First-principles data

Bi2ZnB2O7 [Pba2] by HSE06+D3 (remark: of the electrons alone, at long wavelengths) → optical refractive index 2.02, optical anisotropy Δn 0.0640
B1 silver(I) fluoride by AM05 (remark: without LO-TO splitting) → top zone-centre optical mode 174 1/cm [observed: zone-centre TO phonon = 176 cm⁻¹ (low temperature)]
Eu₃Sb₄S₉ [Pnma, No. 62] by HSE → a-axis length 16.569 Å, cell length b 3.964 Å, lattice constant c 24.368 Å [observed: a = 16.495, b = 4.031, c = 23.843 Å (diffraction, on the paper's own axes)]
C15 NbCr₂ [Fd3̄m, No. 227] by vdW-DF2 → c33 258 GPa, c44 55.7 GPa, c66 55.7 GPa
cubic zirconium dioxide [Fm3̄m, No. 225] by GGA-PBE → enthalpy of formation -3.35 eV per atom [observed: ZrO2 (monoclinic, P21/c): formation enthalpy = -1100.6 kJ/mol (298 K)]
thenardite (sodium sulphate) by revPBE+D3 → high-frequency dielectric constant ε∞ 2.25
Mg10Si3O14(OH)4 [Pnn2] by LAK → mean atomic volume 8.9 A^3/atom [observed: volume = 8.94 Å³/atom (diffraction)]
lead(II) fluoride (PbF₂) [Fm3̄m, No. 225] by MS2 → enthalpy of formation -2.24 eV per atom [observed: formation enthalpy = -2.336 eV/atom (β, 298 K)]
K₂AgIn₃Se₆ [C2/c, No. 15] by optB88-vdW → mean atomic volume 30.7 A^3/atom [observed: volume = 29.69 Å³/atom (293 K, diffraction)]
Ni4B3 [Pnma] by optB86b-vdW → mean atomic volume 8.3 A^3/atom [observed: volume = 8.36 Å³/atom (diffraction)]
NaBa₂Cu₃S₅ [C2/m, No. 12] by GGA-PBE → enthalpy of formation -1.02 eV per atom
α-potassium hydrogen difluoride [I4/mcm, No. 140] by r²SCAN0 → enthalpy of formation -2.47 eV per atom [observed: formation enthalpy = -928.4 kJ/mol, or -2.406 eV/atom (298 K)]
osmium diselenide (OsSe₂) [Pa3̄, No. 205] by SCAN → mean atomic volume 17.4 A^3/atom [observed: volume = 17.52 Å³/atom (diffraction)]
rutile MnF2 [P42/mnm] by PBEsol+U, on the crystal relaxed again in that (remark: the highest polar mode's) → transverse optical phonon frequency at the Γ point 352 1/cm
KGaSnSe4 [I222] by MS2 → enthalpy of formation -0.75 eV per atom
Tl3TaS4 [I-43m] by OFR2 → a-axis length 7.639 Å [observed: a = 7.67 Å (diffraction)]